Calculated properties

* Mg2ZnSn5O8 [No. 25], In_Mg defect (site 2 of 2), 1 in 4: r2SCAN+rVV10 (remark: doubtful) net spin moment of the cell 0.000 μB, largest spin moment on one atom 0.000 μB
* RhCo3Ni2Al6 [No. 69]: r2SCAN lattice constant a 5.736 Å, lattice constant b 5.748 Å, lattice constant c 17.36 Å
* TaRe3S4Te4 [No. 160], Sb_Ta defect, 1 in 4: PBEsol density of states within about 0.4 eV of the Fermi level 0.405 states/eV per atom
* Cs2Pt3Te4 [Fmmm], (110) surface, 12.1 Å film: SOGGA work function 3.9 eV
* Mg3WPt12 [No. 123], neutral v_Pt defect (site 5 of 5), 32-atom cell: PBEsol density of states within about 0.4 eV of the Fermi level 0.675 states/eV per atom
* Ca4Pt3 [No. 166], (0001) face, 7.9 Å film: r2SCAN density of states within about 0.2 eV of the Fermi level 0.276 states/eV per atom
* Zr2TiNi [No. 99], (110) face, 6.5 Å film: PBEsol surface energy 1.8 J/m²
* NiPtO3 [No. 148]: HISS (remark: not the ground state) largest spin moment on one atom 1.754 μB
* Ca2La4As3N2 [No. 139], neutral v_As defect (8-fold site), 33-atom cell, from the pure elements: LDA (remark: doubtful: it includes the strain energy of another functional's geometry) defect formation energy 4.0 eV
* wurtz-stannite Ag2CdGeS4, vanadium replacing Ag, 1 in 8: HISS (remark: doubtful: the moment doesn't fit the electron count, so bands are partly filled on this k-mesh) calculated widest gap near the Fermi level 1.255 eV, calculated gap between filled and empty levels 0.000 eV, net spin moment of the cell 3.75 μB, largest spin moment on one atom 2.707 μB [lab value: undoped Ag2CdGeS4 (Pna21): band gap 2.32 eV (UV/vis/NIR diffuse reflectance)]
* BeCd3O4 [No. 31], Cu_Cd defect (site 2 of 2), 1 in 12: r2SCAN lattice constant a 6.568 Å, lattice constant b 5.820 Å, lattice constant c 5.384 Å, mean distance from the doped site to its 4 nearest neighbours 1.995 Å, change in volume per atom -2.373 %
* TiSn3S6Se2 [No. 164], neutral S_i defect, 36-atom cell: r2SCAN+D3(BJ) largest shift of a host atom 0.622 Å